DFT results

HSE gives a neutral vacant Sn site (next to 2 Ge and 2 Sn) in Sn3Ge7Si2 (space group C2, monoclinic) (periodic cell with 36 atoms) a density of states within about 0.4 eV of the Fermi energy of 0.088 states/eV per atom. GGA-PBEsol gives As substituting for Se (6-fold site) in CsGaSe2 (space group C2) (1 in 16) a total spin moment per cell of 1 Bohr magnetons and a max. atomic spin moment ms of 0.382 Bohr magnetons. r²SCAN gives neutral Nb on the vanadium site (next to 3 C and 3 N) in Nb3V2CN4 (space group P3m1, trigonal) (pure-element reservoirs, 40-atom supercell) an E_f of -0.1 eV. r2SCAN+D3(BJ) gives I substituting for Se (3-fold site) in rhombohedral Bi2Se3 (space group R-3m) (1 in 21) (remark: doubtful) a ΔE_sub of 0.2 eV. HSE gives a (100)-oriented surface of V3PtN (space group C2/m, monoclinic) (8.8 Å thin film) a density of states within about 0.2 eV of the Fermi energy of 0.592 states/eV per atom. GGA-PBEsol predicts that Ge substituting for Sb (8-fold site) in CuZr2Sb3 (space group P-4m2) (1 in 12) has a cell length a of 3.860 Å, a cell length c of 8.524 Å, a doped-site bond distance d_avg, averaged over the 8 nearest neighbours of 2.775 Å and a relative change in volume per atom of -1.222 %. r²SCAN gives Ag incorporated on the Cu sublattice in TiNi4Cu (space group F-43m, cubic) (1-in-4 replacement) a density of states within about 0.4 eV of the Fermi energy of 0.701 states/eV per atom. PET-MAD-S 1.6 (machine-learned potential) gives Cd incorporated on the Ag sublattice in Pd5AgSi (space group P4/mmm, tetragonal) (1-in-4 replacement) a ΔE_sub of -1.2 eV. GGA-PBEsol predicts that neutral interstitial As in Ga2Al5As7 (space group Cm, monoclinic) (periodic cell with 42 atoms) has a total spin moment per cell of 1 Bohr magnetons and a max. atomic spin moment ms of 0.276 Bohr magnetons. In experiments on BiTaO4 (P-1), the band gap is 3.06 eV (powder, UV-vis diffuse reflectance). HISS predicts that beta-BiTaO4 has a computed widest gap in the density of states around EF of 4.842 eV and a computed energy of the lowest unoccupied state relative to the highest occupied state of 4.842 eV. r²SCAN predicts that the (101) surface of Zr2Ir (space group I4/mcm) (10.6 Å film) has a density of states within about 0.2 eV of the Fermi energy of 1.014 states/eV per atom. evGW0@r2SCAN gives a neutral vacant O site (site 4 of 7) in Mg3CdZn3O7 (space group Cm, monoclinic) (periodic cell with 28 atoms) a computed widest gap in the density of states around EF of 3.281 eV and a computed energy of the lowest unoccupied state relative to the highest occupied state of 3.281 eV. r²SCAN predicts that a neutral vacant Ni site in Ru2Ir9Ni (space group P4/mmm, tetragonal) (periodic cell with 48 atoms) has a density of states within about 0.4 eV of the Fermi energy of 0.936 states/eV per atom. HSE gives a (11-20)-oriented surface of MgCd2S2Te (space group P3m1, trigonal) (10.6 Å thin film) a valence band maximum below the vacuum level of 5.8 eV. HSE gives a neutral vacant Bi site in Sc6RuBi2 (space group P-62m, hexagonal) (pure-element reservoirs, 27-atom supercell) (remark: doubtful: it includes the strain energy of another functional's geometry) an E_f of 3.3 eV. DD-RSH-CAM predicts that a neutral vacant Br site (4-fold site) in KBr3 (space group R-3m, rhombohedral) (periodic cell with 32 atoms) has a computed energy of the lowest unoccupied state relative to the highest occupied state of 3.924 eV, a total spin moment per cell of 1 Bohr magnetons and a max. atomic spin moment ms of 0.369 Bohr magnetons.